A 2D sheet of MoWSSe3 (space group P21/m, monoclinic) (layer count 2) was studied in rVV10, where its cleavage energy Ecl equals 0.49 J m⁻².
Within OFR2, cobalt distannide (space group I4/mcm, tetragonal) is found to have a density of electronic states g(E) within roughly 0.4 eV on either side of the Fermi level of 0.534 states/eV per atom.
ScHfCuGa (space group F-43m) was studied in MACE-MPA-0 (machine-learned potential), where its formation enthalpy equals -0.35 eV per atom.
AlZn2Y3Mg3 (space group P31m, trigonal) was studied in DFT (r2SCAN), where its lattice parameter along the a axis equals 7.640 Å and its c lattice constant equals 4.110 Å.
Within WC, the neutral S vacancy (site 3 of 3) in GaNi2S3 (space group Cc, monoclinic) (36-atom supercell) is found to have a density of electronic states g(E) within roughly 0.4 eV on either side of the Fermi level of 0.852 states/eV per atom.
Within hybrid DFT (HSE06), the (100) surface of BaGa2Ge2 (space group I4/mmm) (13.4 Å film) (remark: doubtful: it includes the strain energy of another functional's geometry) is found to have a γ_surf of 0.50 J m⁻².
WVNbTa(110) (space group F-43m, cubic) (11.2 Å thick) was studied in HISS+SOC, where its calculated band gap equals 0.00 eV.
A neutral Bi vacancy in Sr4Bi2Sb (space group I-42d) (28-atom cell) was studied in DFT-PBEsol, where its density of electronic states g(E) within roughly 0.4 eV on either side of the Fermi level equals 0.443 states/eV per atom.
Within mTASK, Bi2Pd5Sr(001) (space group Immm, orthorhombic) (17.2 Å thick) is found to have a density of electronic states g(E) within roughly 0.2 eV on either side of the Fermi level of 0.517 states/eV per atom.
Within DFT (r2SCAN), the neutral Hf vacancy in hafnon (hafnium(IV) silicate) (36-atom supercell) is found to have a net magnetic moment of the simulation cell (spin only) of 4.001 μ_B and a max. atomic spin moment ms of 0.452 μ_B.
Within r2SCAN+SOC, substitutional As on the Si site (5-fold site) in Al4Ba2Si3Ge (space group C222, orthorhombic) (1 in every 9 substituted) is found to have a density of electronic states g(E) within roughly 0.4 eV on either side of the Fermi level of 0.341 states/eV per atom.
Within vdW-DF2, substitutional Te on the Cl site in trigonal InNa3Cl6 (1 in every 24 substituted) is found to have a net magnetic moment of the simulation cell (spin only) of 1 μ_B and a max. atomic spin moment ms of 0.437 μ_B.
Within hybrid DFT (HSE06), substitutional Br on the O site (next to 3 Ga) in TiGa4O8 (space group P-1, triclinic) (1 in every 16 substituted) is found to have a calculated largest Eg near the Fermi energy of 3.588 eV and a calculated highest occupied to lowest unoccupied eigenvalue gap of 0.000 eV.
Al2ZnPt3Zr3(010) (space group Amm2, orthorhombic) (6.1 Å thick) was studied in DFT (r2SCAN), where its mean nearest-neighbour distance equals 2.650 Å, its slab thickness between the outermost nuclei equals 4.494 Å and its shortest interatomic distance equals 2.604 Å.
The neutral Ga vacancy in GaCr2Se4 (space group Fd-3m, cubic) (pure-element reservoirs, 28-atom supercell) was studied in MACE-MPA-0 (machine-learned potential), where its defect formation energy equals 0.41 eV.
BeSeO (space group P213, cubic) was studied in DFT (LDA) (remark: doubtful: it includes the strain energy of another functional's geometry), where its formation enthalpy equals -0.89 eV per atom.
A15 triniobium germanide (space group Pm-3n, cubic) was studied in PBEsol+DMFT, where its long-time d-shell moment in the paramagnet (maximum over sites) equals 0.145 μ_B and its largest instantaneous d-electron local moment equals 1.728 μ_B.
GaZn2Rh (space group P63/mmc, hexagonal) was studied in DFT (r2SCAN), where its lattice parameter along the a axis equals 4.184 Å and its c lattice constant equals 7.972 Å.
The neutral Nb vacancy (16-fold site) in Nb4Ta2Si5 (space group C2/c, monoclinic) (44-atom supercell) was studied in DFT-PBEsol, where its density of electronic states g(E) within roughly 0.4 eV on either side of the Fermi level equals 0.481 states/eV per atom.
Within MS1, CdPb2S3(001) (space group Cmcm, orthorhombic) (5.8 Å thick) is found to have an ionization energy of 4.67 eV.
CuNi2Co4 (space group P3m1, trigonal) was studied in WC, where its density of electronic states g(E) within roughly 0.4 eV on either side of the Fermi level equals 0.989 states/eV per atom, its degree of spin polarisation around EF equals -57.38 % and its max. atomic spin moment ms equals 1.648 μ_B.
Within DFT-PBEsol, substitutional Au on the Pd site in Al2Pd (space group Pnma, orthorhombic) (1 in every 8 substituted) is found to have a density of electronic states g(E) within roughly 0.4 eV on either side of the Fermi level of 0.248 states/eV per atom.
Au3PdHf2(110) (space group P4mm, tetragonal) (7.4 Å thick) was studied in DFT (r2SCAN), where its density of electronic states g(E) within roughly 0.2 eV on either side of the Fermi level equals 0.521 states/eV per atom.
Within PBEsol+U, NiBa3N2O (space group P4/mmm, tetragonal) is found to have a max. atomic spin moment ms of 1.186 μ_B.
Within DFT (r2SCAN), Y3Rh9Sn3Si2 (space group P-62m) is found to have a density of electronic states g(E) within roughly 0.4 eV on either side of the Fermi level of 0.270 states/eV per atom.
ordered Hg0.4Zn0.6Te(100) (space group I-4m2, tetragonal) (8.8 Å thick) was studied in DFT-PBEsol, where its ionization energy equals 4.94 eV.
Al6Ga2Ag3 (space group R-3m, rhombohedral) was studied in BEEF-vdW (remark: doubtful), where its density of electronic states g(E) within roughly 0.4 eV on either side of the Fermi level equals 0.331 states/eV per atom.
In substituting for Sn (7-fold site) in Pt3Sn2 (space group Cmcm) (1 in 12) was studied in MS-PBEl (remark: doubtful: it includes the strain energy of another functional's geometry), where its ΔE_sub equals 0.43 eV.
Within hybrid DFT (HSE06), substitutional Sn on the vanadium site in high-pressure delta-divanadium pentoxide (1 in every 12 substituted) is found to have a calculated largest Eg near the Fermi energy of 2.660 eV and a calculated highest occupied to lowest unoccupied eigenvalue gap of 0.000 eV. In experiments on undoped V2O5 (orthorhombic layered (Pmmn)), the optical gap is 2.38 eV (optical reflectance).
Substitutional Cu on the Si site in thortveitite (scandium pyrosilicate) (with 16.7% copper) was studied in PBEsol+DMFT, where its long-time d-shell moment in the paramagnet (maximum over sites) equals 0.499 μ_B and its largest instantaneous d-electron local moment equals 1.011 μ_B.
Within HSEsol, Ru2SrO6(10-11) (space group P-31m, trigonal) (6.8 Å thick) (remark: doubtful: it includes the strain energy of another functional's geometry) is found to have a γ_surf of 0.36 J m⁻².
Within r2SCAN-L, CuYCaTe3 (space group P21/m, monoclinic) is found to have a calculated band gap of 0.65 eV.